Simulation summary

Formula & Symmetry & System & Theory & Result & observed \\
\hline
monoclinic Ca1 O4 Rh2 & P2_1/m & - & r²SCAN & volume per atom 12.5 A^3/atom & Ca1 O4 Rh2 (Pnma): volume = 10.48 Å³/atom (diffraction) \\
monoclinic Ag8 Ge5 Pt23 & C2 & (001)-oriented surface & RPBE & O adsorption energy (RPBE) 2.38 eV; OOH adsorption energy (RPBE) 4.35 eV; RPBE adsorption energy difference ΔE_O − ΔE_OOH -1.98 eV & - \\
tetragonal Cu1 S2 Zn1 & P-4m2 & - & r²SCAN & calculated density 4.36 g/cm3; formation energy ΔEcp relative to the most competing phases 21 meV atom⁻¹; cohesive energy 3.44 eV atom⁻¹; density of states at the Fermi level 0.44 per eV per atom & - \\
tetragonal Ag1 P1 Pt5 & P4/mmm & - & r2SCAN+rVV10 & volume per atom 15.3 A^3/atom & - \\
hexagonal Au1 Ga1 O2 & P6_3/mmc & (10-10)-oriented surface, against: TiO2 & r2SCAN+rVV10 & semilocal IP 5.18 eV; electron affinity at the semilocal level 4.92 eV & - \\
MgO: MgO with 4 H added and 1 Mg removed, in charge state +2, structure 306d22 & - & - & our DFT code (PBEsol) & energy referenced to the starting point -1.27 eV & - \\
rhombohedral B5 Mg1 V2 & R-3m & - & r²SCAN & total magnetic moment per atom 0.00 μB per atom & - \\
4H-SiC crystal grown at 1300 °C (anion share 0.8) with Al incorporated at 10^17.55 cm⁻³ & - & - & HSE06 defect energies in mass action & log10 hole carrier concentration (cm-3) 16.75; log10 of the solid solubility limit in atoms/cm³ 18.78; chemical-potential supersaturation -0.747 eV & - \\
GaAs with 40% GaP, doped with 10^17.9 cm⁻³ Be, grown at 1000 °C with anion share 0.5 and 10^0 bar of hydrogen & - & - & VASP (PBEsol with hybrid band edges) & log10 hole carrier concentration (cm-3) 17.83; acceptor level measured from the valence-band edge 0.0278 eV; chemical-potential supersaturation -1.07 eV & - \\
four-coordinate vacancy in polar HfO2 at a relative chemical potential Δμ(O) of −2 eV & - & - & VASP (PBEsol, Makov-Payne) & trap depth of the first electron 1.94 eV; photoionization energy of the first trapped electron 3.09 eV; defect correlation energy U 0.190 eV; Eb 0.000 eV & - \\
monoclinic Cd1 O6 Pb2 Te1 & P2_1/c & - & r²SCAN & E_form -1.26 eV atom⁻¹ & - \\
Nb3Sb4Te3 & Im-3m & (411) surface & r²SCAN & workfunction 4.49 eV & - \\